When Bi2Te2O7 (C2/m, #12) is calculated with hybrid DFT (HSE06), the calculated VBM–CBM gap is 3.60 eV. We ran DFT-LDA on Sn4Pb4Se2Te5S (C2/m, #12) and found that its calculated VBM–CBM gap is 0.00 eV. When the (0 1 0) surface plane of CuAg5 (Amm2, #38) (4.2 Å thick film) is calculated with DFT (r2SCAN), the calculated VBM–CBM gap is 0.00 eV. When SnAuSb2 (Cmmm, #65) is calculated with hybrid DFT (HSE06), the calculated VBM–CBM gap is 0.00 eV. When the (001) surface of Ba2CoN2 (I4/mmm) (19.0 Å film) is calculated with DFT (r2SCAN), the calculated VBM–CBM gap is 0.00 eV. We ran hybrid DFT (HSE06) on a (110) slab of MoNb4 (~10 Å slab cut parallel to {310} of the cubic parent structure, with Ni occupying the outermost Nb sites) and found that its calculated VBM–CBM gap is 0.00 eV. Experimentally, bulk Mg2Si (cubic, Fm-3m) has a band gap of 0.77 eV. When the (010) surface of Mg2Si (Pnma) (10.4 Å film) is calculated with DFT (r2SCAN), the calculated VBM–CBM gap is 0.00 eV. We ran HSE03+SOC on a nanosheet of Al2MgSe4 (R-3m, #166) (1 monolayer) and found that its calculated VBM–CBM gap is 1.97 eV. In experiments on bulk BiSeI (Pnma), the band gap is 1.31 eV (single crystal, optical measurement). We ran HSE06@PBE on the (0 1 0) surface plane of BiSeI (Pnma, #62) (6.3 Å thick film) and found that its calculated VBM–CBM gap is 2.12 eV. We ran hybrid DFT (HSE06) on the (11-20) surface plane of Zn2LaSrSi2 (P-3m1, #164) (6.3 Å thick film) and found that its calculated VBM–CBM gap is 0.00 eV. When a (110) slab of ZnCu2Au (~9 Å thick ({101} of the parent tetragonal lattice)) is calculated with hybrid DFT (HSE06), the calculated VBM–CBM gap is 0.00 eV. We ran PBEsol+DMFT on the (0 1 0) surface plane of Nb2ZrC3 (Immm, #71) (4.5 Å thick film) and found that its calculated VBM–CBM gap is 0.00 eV.